DFT results

When the (111) surface of LaIn3 in Pm-3m is calculated with RPBE, the adsorption energy of H by RPBE is 0.09 eV, the adsorption energy of CO by RPBE is -0.56 eV and the adsorption energy of H less that of CO by RPBE is 0.64 eV. When an interstitial H atom in B4DyNi in No. 139 is calculated with r²SCAN (remark: 4f moments left out), the binding energy of one added H atom is 0.19 eV, the volume that one added H atom takes up is 2.1 Å³ and the change of the cell's net moment with one H atom added is 0.00 μB. We ran VASP (HSE06) and PyCCE on the NV⁻ defect with Sn(side) and Sn(back) in 3C-SiC (4.9% ¹³C, 2.5% ²⁹Si) strained by (+1.2, +0.6, 0)% and found that its contact coupling a of ¹³C at C1 is 121 MHz, its nuclear memories per centre is 0.712 and its Ramsey time T2* is 1.18 µs. We ran r²SCAN on GaNbO$_6$Sr$_2$ in I4/m and found that its energy of formation is -2.98 eV/atom. We ran our DFT code (PBE) on WC deposited on a bilayer of 2.6-nm-thick HfO$_2$ atop 0.7-nm-thick SiO$_2$ and found that its threshold voltage is -0.113 V, its log10 of the gate leakage is -5.41 A/cm², its channel charge is 11.4 10¹²/cm², its effective work function is 4.10 eV and its work of separation is 1.86 J/m². We ran r²SCAN on the HfIrSi (2 1 0) surface in Pnma and found that its work function is 4.45 eV. When As$_2$Ni$_3$Se$_2$ in P-3m1 is calculated with r²SCAN, the density is 7.01 g/cm³, the energy above competing phases is 9 meV/atom, the cohesive energy is 3.86 eV/atom and the states at Fermi level is 0.41 per eV per atom. As measured, AlAs (F-43m) has a formation enthalpy of -27.8 kcal/mol (298 K). We ran HSE06+D3 on zinc-blende AlAs in F-43m and found that its energy of formation is -0.55 eV/atom. We ran rev-vdW-DF2 on B2SeS in P3m1 and found that its calculated band gap is 1.88 eV. When As$_2$MgNi$_4$ in P4$_2$/mnm is calculated with r²SCAN, the density is 7.30 g/cm³, the energy above competing phases is 11 meV/atom, the cohesive energy is 4.05 eV/atom and the states at Fermi level is 0.50 per eV per atom. We ran PBE on BaCaBi in I4/mmm and found that its density is 5.36 g/cm³, its energy above competing phases is -62 meV/atom, its cohesive energy is 2.97 eV/atom and its states at Fermi level is 0.20 per eV per atom. When BaY2Si3O10 in P21/m is calculated with r²SCAN, the net moment is 0.00 μB/atom. When Ba$_2$FO$_3$Y in P4/nmm is calculated with r²SCAN, the shear modulus is 37 GPa and the Young's modulus is 96 GPa. We ran r²SCAN on Hf2InB2 in P-6m2 and found that its volume is 14.7 Å³/atom. We ran our DFT code (r2SCAN) on Be-doped GaP (10^17.3 cm⁻³) grown at 750 °C with an anion share of 0.45 (remark: an upper limit) and found that its log10 of the compensating charge per cm³ is 12. When the AlCa$_6$O$_2$Sb (1 0 0) surface in P4/mmm is calculated with r²SCAN, the surface energy is 0.77 J/m2. We ran HSE06+D3 on AsGaIZn in P6$_3$/mmc and found that its calculated band gap is 1.42 eV. When GaAs with 16% GaP, doped with 10^18.8 cm⁻³ Be, grown at 1000 °C with anion share 0.58 is calculated with HSE (33% exact exchange) defect energies in mass action, the log10 of the holes per cm³ is 18.77, the log10 of the solubility per cm³ is 20.22 and the supersaturation is -0.699 eV. When CaAu in I41/amd is calculated with PBE, the net moment is 0.00 μB/atom. We ran r²SCAN on the LaPd$_2$Si (1 1 0) surface in Pnma and found that its surface energy is 1.11 J/m2. We ran r²SCAN on As$_4$PaU in Pmma and found that its energy of formation is -0.98 eV/atom. When CuAlS$_2$:P (N_P = 10^15 cm⁻³, T$_{growth}$ = 350 °C, anion share = 1, Cu share = 0.86) is calculated with VASP (PBEsol with hybrid band edges), the log10 of the compensating charge per cm³ is 15.43 and the supersaturation is 0.229 eV. When BiCuO8W2 (P-1) is measured, the smallest direct gap is 1.97 eV (triclinic, powder, steady-state photoluminescence). We ran HSE06 on BiCuO$_8$W$_2$ in P-1 and found that its calculated least direct gap is 2.38 eV. When LiAcTe2 in R-3m is calculated with r2SCAN+rVV10, the energy of formation is -1.59 eV/atom.